First-principles data

We ran the RPA on formation and cohesion (on r2SCAN's orbitals) on VFe3Si2 [No. 12] and found that its ACFDT-RPA formation energy is -0.346 eV per atom. We ran r2SCAN+rVV10 on AgMg2InSe4 [Cm] and found that its modulus of rigidity (G) is 14 GPa and its E-modulus is 38 GPa. We ran r²SCAN on NaPt6Ge4 [No. 187] and found that its volume is 16.4 Å3/atom. When Li3Ho5S8 [No. 139] is calculated with r²SCAN, the modulus of rigidity (G) is 51.4 GPa and the E-modulus is 127 GPa. We ran diffusion Monte Carlo on cohesion (with LDA's fixed nodes, against r2SCAN) on zinc blende BN and found that its cohesive energy correction ΔE_coh from diffusion quantum Monte Carlo is 0.02 eV per atom. We ran r²SCAN on ErTaO4 [C2/c] and found that its ρ is 9.54 g cm⁻³ and its ΔE vs. competing phases is -66 meV per atom. We ran r2SCAN+rVV10 on Fe5Ge2(10-17) [No. 166] and found that its surface energy γ is 1.92 J/m². We ran the RPA on the volume (on r2SCAN's orbitals) on layered LiNbO2 and found that its equilibrium volume V0 within the random phase approximation (RPA) is 9.50 Å3/atom. Experimentally, it has a volume of 9.66 Å³/atom (diffraction). When Re2C [P63/mmc] is calculated with r²SCAN, the bulk modulus B is 426 GPa. In the lab, it shows a bulk modulus of 375 GPa (single crystal, single-crystal XRD under compression). When Pt2In3 [No. 164] is calculated with r²SCAN, the ρ is 12.13 g cm⁻³, the ΔE vs. competing phases is 14 meV per atom, the crystal binding energy relative to isolated atoms is 4.31 eV per atom and the DOS at the Fermi level is 0.20 per eV per atom. We ran r²SCAN on Ti4Sn(112) [No. 11] and found that its work function Φ is 4.08 eV. When CuAl2S4 [Fd-3m] is calculated with r²SCAN, the ρ is 3.36 g cm⁻³, the ΔE vs. competing phases is 47 meV per atom, the crystal binding energy relative to isolated atoms is 4.23 eV per atom and the DOS at the Fermi level is 0.53 per eV per atom. When Ni6Pt5(021) [No. 1] is calculated with r²SCAN, the surface energy γ is 1.80 J/m². When SrRhCd [No. 62] is calculated with r²SCAN, the formation energy is -0.31 eV per atom. When LaAg2Al3(20-21) [No. 191] is calculated with r²SCAN, the surface energy γ is 1.16 J/m². When CaSc2H7 [No. 139] is calculated with the RPA on formation and cohesion (on r2SCAN's orbitals), the E_coh (RPA) is 3.16 eV per atom and the ACFDT-RPA formation energy is -0.59 eV per atom. When La5Ag3(310) [No. 140] is calculated with r²SCAN, the work function Φ is 2.96 eV. We ran r²SCAN on Bi6TaO12 [No. 148] and found that its bulk modulus B is 76 GPa. When TbTiSi(001) [No. 129] is calculated with r²SCAN, the work function Φ is 2.77 eV. We ran r2SCAN+DMFT at 600 K, paramagnetic on Sr3Rh2O7 [No. 139] and found that its largest instantaneous local magnetic moment along one axis from DMFT is 1.36 Bohr magnetons, its largest PM-state long-lived site magnetic moment along one axis calculated with DMFT is 0.41 Bohr magnetons and its paramagnetic DMFT band gap is 0.0 eV. When NaAlTe2 [No. 140] is calculated with r²SCAN, the formation energy is -0.83 eV per atom. When ZnMoO4 [No. 13] is calculated with the RPA on formation and cohesion (on r2SCAN's orbitals), the ACFDT-RPA formation energy is -1.89 eV per atom and the E_coh (RPA) is 4.77 eV per atom. In experiments on ZnMoO4 (P-1), the formation enthalpy is -1.9687 eV/atom. We ran r²SCAN on LiTm3In4 [No. 229] and found that its ρ is 8.28 g cm⁻³, its ΔE vs. competing phases is 19 meV per atom and its DOS at the Fermi level is 0.54 per eV per atom. When Sm2CoGa8(001) [No. 123] (no spin) is calculated with r²SCAN, the surface energy γ is 0.73 J/m².